First-principles data

- ordered Ge0.25Sn0.75 [Pmmn, orthorhombic]: rev-vdW-DF2 DOS within ~0.2 eV of EF 0.074 states/eV per atom
- C10H8Br2Cl2N2Pd [P-1], at 0.5 GPa: rVV10 cell volume per atom 13.2 Å³ per atom; vs measured: C10H8Br2Cl2N2Pd (P-1) at ambient pressure: volume = 14.00 Å³/atom (150 K, diffraction)
- perovskite KNiF3 [Pm-3m, cubic], +0.75% isotropic strain within the (001) plane: DFT-PBEsol (remark: doubtful) harmonic mean of the directional hole effective masses 7.928 m_e
- Ca3CoO6 [Fm-3m, cubic]: DFT-PBEsol E_form -1.96 eV atom⁻¹
- Au2NiIn [I4/mmm]: DFT-HSE06 (remark: without LO-TO splitting) ω_max(Γ) 170 cm^-1
- MgCrRh4Ga2 [P4/mmm, tetragonal]: DFT-r2SCAN bulk modulus B0 191 GPa
- Ru6Ge2Si [P-62m]: AM05 (remark: doubtful: it includes the strain energy of another functional's geometry) E_form -0.13 eV atom⁻¹
- V2CSb [P63/mmc, hexagonal], +3% isotropic strain within the (0001) plane: DFT-r2SCAN DOS within ~0.2 eV of EF 0.920 states/eV per atom, strain energy per atom 23.85 meV per atom, direction-averaged in-plane stress σip (positive for tension) 9.012 GPa
- Mn3CoAl4 [P4/mmm]: MACE-MPA-0 (machine-learned potential) elastic constant C44 127.1 GPa, isotropic Poisson ratio (VRH) 0.254, isotropic aggregate VP 6.880 km s⁻¹, transverse elastic wave velocity in the polycrystal 3.952 km s⁻¹, θD from the mean sound velocity 557.7 K
- CdAsI [P21/m, monoclinic], -3% isotropic strain within the (001) plane: DFT (LDA) cell volume per atom 30.2 Å³ per atom
- monoclinic InTaO4, +2% isotropic strain within the (010) plane: DFT-PBEsol median of the energy distribution of optical transitions 6.972 eV, strain energy per atom 8.072 meV per atom, direction-averaged in-plane stress σip (positive for tension) 5.548 GPa
- Cs4CrTe4 [I-42m, tetragonal]: MACE-MPA-0+D3(BJ) (machine-learned potential) bulk modulus B0 14 GPa
- MgCu2GeSe4 [I-42m, tetragonal]: DFT-HSE06 theoretical energy band gap 1.22 eV
- MgLa2ZrO6 [R-3, rhombohedral], +0.5% isotropic strain within the (0001) plane: DFT-HSE06 theoretical minimum direct band gap 6.077 eV, median of the energy distribution of optical transitions 10.24 eV, strain energy per atom 0.607 meV per atom, direction-averaged in-plane stress σip (positive for tension) 1.778 GPa
- cubic BaSnO3 [Pm-3m], at 2 GPa: DFT-PBEsol cell volume per atom 13.9 Å³ per atom; vs measured: BaSnO3 (Pm-3m) at ambient pressure: volume = 13.87 Å³/atom (diffraction)
- ordered SnSe0.5Te0.5, two-dimensional crystal, in-plane εxx = εyy = +2%: DFT-r2SCAN harmonic mean of the directional hole effective masses 0.343 m_e, strain energy per atom 5.177 meV per atom, mean in-plane 2D stress (positive = tensile) 0.780 N/m